Calculated properties

formula	symmetry	system	functional	remark	result	measured
rhombohedral BaTiO3	R3m	-	hybrid DFT (HSE06)	-	calculated lowest direct band-gap energy E_dir 4.503 eV	BaTiO3 (tetragonal, P4mm): smallest direct gap = 3.13 eV (single crystal, 298 K, from k^2 extrapolation, optical absorption edge)
La4PdGe8	Pmm2, No. 25	under 5 GPa	DFT (PBEsol)	-	mean density of states in a window of roughly ±0.4 eV centred on E_F 0.526 states/eV per atom	-
8H-ZnS	P63mc	-	DFT (PBEsol)	-	m_e* 0.17 mₑ	ZnS (hexagonal (C6v)): electron mass = 0.28 m_e (single crystal)
HfTa2MoC4	Pmm2, No. 25	-	PET-OMAD-S (machine-learned potential)	-	Hill-averaged shear modulus G_H 148.4 GPa; Young's modulus (Voigt–Reuss–Hill average) 379.9 GPa; ν_H 0.280; polycrystalline longitudinal sound velocity 6.144 km s⁻¹; shear sound speed (polycrystalline) 3.396 km s⁻¹; elastic-constant Debye temperature T_D 505.9 K	-
AlNO4	P21, No. 4	-	DFT (PBE)	doubtful: it includes the strain energy of another functional's geometry	E_form -0.93 eV/atom	-
CuInBr4	C2/m, No. 12	under 1.5 GPa	SevenNet-l3i5+D3(BJ) (machine-learned potential)	-	volume 25.1 Å3/atom	-
TiTaSi4	F222, No. 22	-	SevenNet-l3i5 (machine-learned potential)	-	volume 14.5 Å3/atom	-
Ba2ZrTiO6	Pmm2, No. 25	under biaxial strain of -3% in the (001) plane, other dimensions fixed	DFT (PBEsol)	doubtful	harmonic mean of the directional hole effective masses 1.211 mₑ; E_strain 35.42 meV per atom	-
Sn2CO2	-	two-dimensional crystal, under an in-plane biaxial strain of +1.5%	DFT (PBEsol)	-	EA 6.18 eV	-
CrPbO4	Cmmm	+0.5% biaxial strain in the (001) plane	SevenNet-l3i5 (machine-learned potential)	-	volume 12.3 Å3/atom	unstrained CrPbO4 (P21/c): volume = 14.67 Å³/atom (diffraction)
RbLaMn4As4	C2/m	+6.75% shear strain between [010] and [001]	DFT (PBE)	-	calculated bandgap 0.00 eV	-
YH2Cl	P6/mmm, No. 191	-	DFT (PBE)	-	E_form -1.09 eV/atom	-
VP2	C2/m	-	vdW-DF-C09	doubtful: it includes the strain energy of another functional's geometry	E_form -0.71 eV/atom	-
TaWMo2C4	P-6m2, No. 187	-	DFT (PBEsol)	-	E_form -0.07 eV/atom	-
AgCu2Sn	Amm2, No. 38	(100) biaxial strain, ε = +1.5%	DFT (PBEsol)	-	mean density of states in a window of roughly ±0.2 eV centred on E_F 0.259 states/eV per atom; E_strain 2.298 meV per atom	-
GeHfCSn	P3m1, No. 156	-	PET-OMAD-S (machine-learned potential)	-	minimum optical phonon frequency ω_min at the Γ point (imaginary modes negative) 59.75 cm^-1	-
Heusler Co2FeSi	-	-	DFT (r2SCAN)	doubtful	minimum optical phonon frequency ω_min at the Γ point (imaginary modes negative) 264.2 cm^-1	-
PdCuAl2	P-3m1, No. 164	-	PET-OMAD-S (machine-learned potential)	-	elastic stiffness constant C11 82.99 GPa; elastic stiffness constant C12 124.1 GPa; elastic stiffness constant C13 93.53 GPa; elastic stiffness constant C33 184.9 GPa; elastic stiffness constant C44 59.11 GPa	-
rock-salt cesium iodide	-	(001) biaxial strain, ε = -1.5%	LAK	-	volume 56.7 Å3/atom	unstrained CsI (Pm-3m): volume = 47.62 Å³/atom (diffraction)
nickel monoaluminide	R-3m, No. 166	initially CuPt-type	DFT (PBE)	-	bulk elastic modulus 143 GPa	NiAl (Pm-3m): bulk modulus = 166 GPa
cubic double perovskite Sr2AlSbO6	-	under 10 GPa	HSE06@PBE	-	calculated bandgap 4.30 eV	-
Fe2InO4	R-3m, No. 166	FM spin arrangement	DFT (PBE)	-	net spin moment 1.29 Bohr magnetons per atom	-
TaVSi4	P2, No. 3	(100) biaxial strain, ε = -1%	DFT (r2SCAN)	-	mean density of states in a window of roughly ±0.4 eV centred on E_F 0.345 states/eV per atom	-
high-temperature Ru2Ge3	-	under biaxial strain of +1.5% in the (001) plane, other dimensions fixed	DFT (r2SCAN)	-	harmonic mean of the directional hole effective masses 0.296 mₑ; E_strain 8.705 meV per atom; mean in-plane normal stress in the tension-positive convention 6.180 GPa	-
IrNiSi4	P4/mmm, No. 123	-	DFT (LDA)	-	mean density of states in a window of roughly ±0.2 eV centred on E_F 0.177 states/eV per atom	-
HfZr3S8	Pmmm, No. 47	-	DFT (PBE)	-	mass density 4.816 g/cm3; mean nearest-neighbor separation 2.699 Å; a-axis length 4.428 Å; b-axis length 6.245 Å; lattice parameter c 8.835 Å; mean bond length between the S site and its 4 nearest neighbours 2.707 Å	-
Na4MoWO8	F-43m, No. 216	+2.4% [110] uniaxial strain	DFT (PBEsol)	doubtful	m_e* 7.31 mₑ	-
Li2GeTeO6	R3	on the lattice of Li2ZrTeO6	DFT (PBE)	-	mean nearest-neighbor separation 1.987 Å; mean bond length between the Ge site and its 6 nearest neighbours 2.008 Å	-
TiVO4	P21/c, No. 14	(001) biaxial strain, ε = -1.5%	DFT (PBEsol)	-	net spin moment 0.17 Bohr magnetons per atom	-
rock-salt indium nitride	-	-	r²SCAN+SOC	-	volume 12.7 Å3/atom	InN (P63mc): volume = 15.39 Å³/atom (diffraction)
rhombohedral perovskite rubidium germanium iodide	-	(10-10) biaxial strain, ε = +1.5%	rSCAN	-	volume 44.9 Å3/atom	unstrained RbGeI3 (Pm-3m): volume = 43.07 Å³/atom (diffraction)
ScGaO3	I4/mcm, No. 140	-	MACE-MPA-0+D3(BJ) (machine-learned potential)	-	minimum optical phonon frequency ω_min at the Γ point (imaginary modes negative) -323.4 cm^-1	-